Simulation summary

Calculations on Fe3Ge [Fm-3m] (+2.4% uniaxial strain along [111], other dimensions held) with PBEsol+SOC yield a net magnetization of 1.48 μB/atom. Measurements on unstrained Fe3Ge (Fm-3m) find a saturation moment per atom of 1.323 μB (saturation magnetisation).
With MACE-MPA-0 (machine-learned potential), we obtain for LaRuBN [P4/nmm, #129] a lowest zone-center optical phonon frequency (negative if imaginary) of 70.94 1/cm.
With SOGGA, we obtain for gamma-cuprous bromide [F-43m, #216] (remark: without LO-TO splitting) a highest-frequency Γ mode without LO–TO splitting of 151 1/cm. In experiments on it, the highest zone-centre phonon is 135 cm⁻¹ (77 K, inelastic neutron scattering).
Calculations on SrCuPb [I41md, #109] with HSE06 yield a calculated energy gap of 0.00 eV.
Calculations on Sc2AlN3 [C2/m, #12] with WC yield a calculated smallest valence-to-conduction band gap at the same k-point of 1.234 eV.
Calculations on LaScAuSi2 [I-4m2] with PBEsol (remark: without LO-TO splitting) yield a highest-frequency Γ mode without LO–TO splitting of 403 1/cm.
Calculations on ScPdNi4 [F-43m, #216] with r²SCAN+rVV10 yield a formation energy of -0.36 eV atom⁻¹.
Calculations on In2Al2AsBi3 [P3m1, #156] with PET-MAD-S 1.6+D3(BJ) (machine-learned potential) yield a lowest zone-center optical phonon frequency (negative if imaginary) of 25.03 1/cm.
With PBEsol+DMFT, we obtain for TiZrAg [I4mm, #107] a largest paramagnetic-state d-shell local moment at long times of 0.136 μ_B, a maximum instantaneous local moment of a d shell of 1.663 μ_B and a m*/m_band of 1.113.
With r²SCAN+D3(BJ), we obtain for LiVF6 [C2/m, #12] (-2.4% uniaxial strain along [001]) a calculated smallest valence-to-conduction band gap at the same k-point of 3.419 eV.
With r2SCAN, we obtain for Hg2MgZn3S4Se2 [Pm, #6] an electron effective mass of 0.11 m₀.
With MACE-MPA-0 (machine-learned potential), we obtain for Zr3HfZn4 [P4/mmm, #123] a mean atomic volume of 18.4 A^3/atom.